DFT results

Formula	Symmetry	Case	Theory	Result	expt.
Ni3Sn	Fm-3m, no. 225	4 GPa	DFT (r2SCAN)	lattice parameter along the a axis 5.829 Å; theoretical density 9.887 g/cm3; avg. NN distance rNN 2.524 Å; minimum first-shell coordination distance d_min of Ni 2.524 Å; longest Ni bond length in the first coordination shell 2.524 Å; ΔV/V -2.042 %	Ni3Sn (Fm-3m) at ambient pressure: a = 5.98 Å (diffraction)
CaTl2As2	P63/mmc	-	DFT (r2SCAN)	lattice parameter along the a axis 4.287 Å; cell length c 17.92 Å; theoretical density 6.972 g/cm3; avg. NN distance rNN 2.834 Å	-
Cu4Sb4Se3STe4	Pm	-	r2SCAN+D3(BJ)	lattice parameter along the a axis 7.138 Å; b lattice parameter 4.135 Å; cell length c 13.80 Å; theoretical density 6.297 g/cm3; avg. NN distance rNN 2.651 Å; lattice parameter β (conventional cell) 100.2 deg	-
Sc5Sb4Te	I4/m, no. 87	-	DFT (r2SCAN)	lattice parameter along the a axis 9.299 Å; cell length c 5.883 Å; theoretical density 5.480 g/cm3; avg. NN distance rNN 2.909 Å	-
Al5PSb4	I-4, no. 82	1.5 GPa	hybrid DFT (HSE06)	lattice parameter along the a axis 9.443 Å; cell length c 5.978 Å; theoretical density 4.068 g/cm3; avg. NN distance rNN 2.508 Å; minimum first-shell coordination distance d_min of P 2.383 Å; longest P bond length in the first coordination shell 2.383 Å	-
Cs2RuCl5Br	I4mm	-	DFT (r2SCAN)	lattice parameter along the a axis 7.363 Å; cell length c 10.28 Å; theoretical density 3.721 g/cm3; avg. NN distance rNN 2.654 Å; minimum first-shell coordination distance d_min of Cl 2.339 Å; longest Cl bond length in the first coordination shell 2.360 Å	-
MgMoIr2	P4/mmm	-	DFT (r2SCAN)	lattice parameter along the a axis 2.863 Å; cell length c 7.259 Å; theoretical density 14.08 g/cm3; avg. NN distance rNN 2.705 Å	-
YScNb3C4	Cm	-	DFT (r2SCAN)	lattice parameter along the a axis 10.66 Å; b lattice parameter 3.208 Å; cell length c 8.092 Å; theoretical density 6.258 g/cm3; avg. NN distance rNN 2.192 Å; lattice parameter β (conventional cell) 118.0 deg	-
PtAuO2	P2/m, no. 10	-	DFT (r2SCAN)	lattice parameter along the a axis 6.017 Å; b lattice parameter 3.102 Å; cell length c 6.233 Å; theoretical density 12.44 g/cm3; avg. NN distance rNN 2.086 Å; lattice parameter β (conventional cell) 103.3 deg	-
ZrZnInAl	Pmmm, no. 47	-	DFT (PBEsol)	lattice parameter along the a axis 4.109 Å; b lattice parameter 4.145 Å; cell length c 4.225 Å; theoretical density 6.887 g/cm3; avg. NN distance rNN 2.918 Å	-
carbon dioxide	Pnma, no. 62	3 GPa	HSE06+D3	lattice parameter along the a axis 8.619 Å; b lattice parameter 4.897 Å; cell length c 3.508 Å; theoretical density 1.974 g/cm3; avg. NN distance rNN 1.161 Å; minimum first-shell coordination distance d_min of O 1.161 Å	CO2 (solid, Pa-3) at ambient pressure: density 1.627 g/cm³ (143 K)
hexagonal Ni2In	P63/mmc, no. 194	-	DFT (r2SCAN)	lattice parameter along the a axis 4.263 Å; cell length c 5.186 Å; theoretical density 9.449 g/cm3; avg. NN distance rNN 2.505 Å	a = 4.18, c = 5.15 Å (NiAs type, composition may deviate from nominal)
PtNi7	P-6m2, no. 187	[11-20] axis strained uniaxially by +0.5%	DFT (PBEsol)	lattice parameter along the a axis 5.003 Å; cell length c 4.090 Å; theoretical density 11.31 g/cm3; avg. NN distance rNN 2.475 Å; minimum first-shell coordination distance d_min of Pt 2.501 Å; longest Pt bond length in the first coordination shell 2.527 Å	-
AuAg2Te2	C2/m, no. 12	biaxial ε∥ = -2.4%, (010) plane	DFT (PBEsol)	lattice parameter along the a axis 11.39 Å; b lattice parameter 5.054 Å; cell length c 8.968 Å; theoretical density 9.870 g/cm3; avg. NN distance rNN 2.733 Å; minimum first-shell coordination distance d_min of Au 2.679 Å	-
In5AlGa2PAs7	Pm, no. 6	biaxial ε∥ = -4.5%, (100) plane	hybrid DFT (HSE06)	lattice parameter along the a axis 8.625 Å; b lattice parameter 3.993 Å; cell length c 11.33 Å; theoretical density 5.517 g/cm3; avg. NN distance rNN 2.486 Å; minimum first-shell coordination distance d_min of Ga 2.418 Å	-
Bi2RuTiO6	C2/m, no. 12	8 GPa	DFT (r2SCAN)	lattice parameter along the a axis 5.820 Å; b lattice parameter 5.388 Å; cell length c 7.704 Å; theoretical density 9.143 g/cm3; avg. NN distance rNN 2.018 Å; minimum first-shell coordination distance d_min of O 1.898 Å	-